| Crystal | Space group | Case | Theory | Remark | Result | experimental value |
|---|---|---|---|---|---|---|
| Ca2RuZnO6 | I4/m | cell parameters taken from Sr2RuZnO6 | DFT-r2SCAN | - | lowest zone-center optical phonon frequency (negative if imaginary) -138.8 cm⁻¹ | - |
| CaLaZnIn | Imm2 | - | PBEsol+SOC | - | density of electronic states g(E) within roughly 0.4 eV on either side of the Fermi level 0.604 states/eV per atom | - |
| LaZrCo2Ge2 | P-3m1 | - | DFT-HSE06 | - | density of electronic states g(E) within roughly 0.2 eV on either side of the Fermi level 0.412 states/eV per atom | - |
| SbNO | Cc | +1% biaxial strain in the (001) plane | BEEF-vdW | - | volume 21 Å^3/atom | - |
| Ni6Cu2C | Fm-3m | - | DFT-PBEsol | - | lowest zone-center optical phonon frequency (negative if imaginary) 122.2 cm⁻¹; e-ph coupling constant 0.047; electron mean free path (EMFP) at 300 K 30.14 nm | - |
| LaNi2Al3 | P6/mmm | - | MACE-MPA-0 (machine-learned potential) | without LO-TO splitting | highest Γ-point phonon frequency 344 cm⁻¹ | - |
| MgCdSi2As4 | I-4 | - | DFT-HSE06 | - | lattice parameter a 5.914 angstrom; cell parameter along the c axis 10.84 angstrom; theoretical density 4.316 g/cc; mean distance to the closest neighbouring atom 2.430 angstrom; mean nearest-neighbour (NN) distance of arsenic for a coordination number of 4 2.498 angstrom | - |
| ZrNi2Ag3 | P6/mmm | - | DFT-HSE06 | - | theoretical band gap 0.0 eV | - |
| TiP2O6F2 | P-3m1 | +0.75% biaxial strain in the (0001) plane | HSE06+D3 | doubtful: two programs disagree under rVV10 | cell parameter along the c axis 5.966 angstrom | - |
| YPt3P | P4mm | -2% biaxial strain in the (001) plane | MS-PBEl | - | volume 17 Å^3/atom | - |
| brownmillerite Sr2In2O5 | Ima2 | uniaxially strained by -0.8% along [100] | DFT-r2SCAN | - | largest O–ligand distance in the first coordination shell 2.648 angstrom; average strain perpendicular to the loading direction 0.261 % | - |
| Y3PSe2 | P-3m1 | - | DFT-PBEsol | - | resistivity–mean free path product in the basal plane 14.15 10⁻¹⁶ Ω m²; ρλ along the c-axis 13.86 10⁻¹⁶ Ω m²; νH 0.261; aggregate compressional wave velocity VP 5.264 km s⁻¹; vt (polycrystal) 2.995 km s⁻¹; Debye temperature ΘD from the average sound velocity 350.0 K | - |
| BaLaZn2Si2 | P-3m1 | - | SevenNet-l3i5 (machine-learned potential) | without LO-TO splitting | highest Γ-point phonon frequency 247 cm⁻¹ | - |
| Mg2ScNbO6 | C2/m | - | DFT (LDA) | doubtful: it includes the strain energy of another functional's geometry | ΔEf -3.2 eV/atom | - |
| LiAgGa2Te4 | I-4 | +3.6% [110] uniaxial strain, lateral dimensions fixed | DFT-HSE06 | - | theoretical band gap 1.8 eV | - |
| Nb2CuSn | P4/mmm | - | SevenNet-l3i5 (machine-learned potential) | - | Hill-averaged shear modulus GH 37.46 GPa; VRH Young's modulus 103.4 GPa; C11 166.4 GPa; C12 150.7 GPa; C13 111.7 GPa; C33 210.4 GPa | - |
| HfGe2 | P6222 | - | r²SCAN+SOC | - | volume 18 Å^3/atom | HfGe2 (Cmcm): volume = 18.03 Å³/atom (diffraction) |
| LaPdSi | P-6m2 | - | DFT-r2SCAN | - | lattice parameter a 4.240 angstrom; cell parameter along the c axis 4.345 angstrom; theoretical density 6.712 g/cc; mean distance to the closest neighbouring atom 2.723 angstrom; distance from lanthanum to the closest atom in its first coordination shell 3.273 angstrom; largest La–ligand distance in the first coordination shell 3.273 angstrom | - |
| Hg4SSe3 | P3m1 | - | DFT-PBEsol | - | C44 11.99 GPa; νH 0.377; aggregate compressional wave velocity VP 3.004 km s⁻¹; vt (polycrystal) 1.336 km s⁻¹; Debye temperature ΘD from the average sound velocity 147.9 K | - |
| Ra3SrCa2Se3Te3 | Cm | - | DFT-PBEsol | - | ΔEf -1.8 eV/atom | - |
| WIr2Cu | I4/mmm | - | DFT-r2SCAN | - | basal-plane ρe-ph at 300 K 12.49 uOhm cm; c-axis resistivity due to electron-phonon scattering at 300 K 6.555 uOhm cm; e-ph coupling constant 0.265; electron mean free path (EMFP) at 300 K 11.45 nm | - |
| Ni2PbO4 | Fd-3m | - | DFT-r2SCAN | - | density of electronic states g(E) within roughly 0.4 eV on either side of the Fermi level 0.238 states/eV per atom; electron spin polarization in an energy window around EF 62.10 %; largest single-site spin moment (m_max) 1.635 μB | - |
| Nb3Ru | Fm-3m | 10 GPa | AM05 | - | density of electronic states g(E) within roughly 0.2 eV on either side of the Fermi level 0.514 states/eV per atom; average electron speed at the Fermi level 5.823 10⁵ m/s | - |
| Pb2CuO4 | I4/mmm | - | optB86b-vdW | - | volume 13 Å^3/atom | - |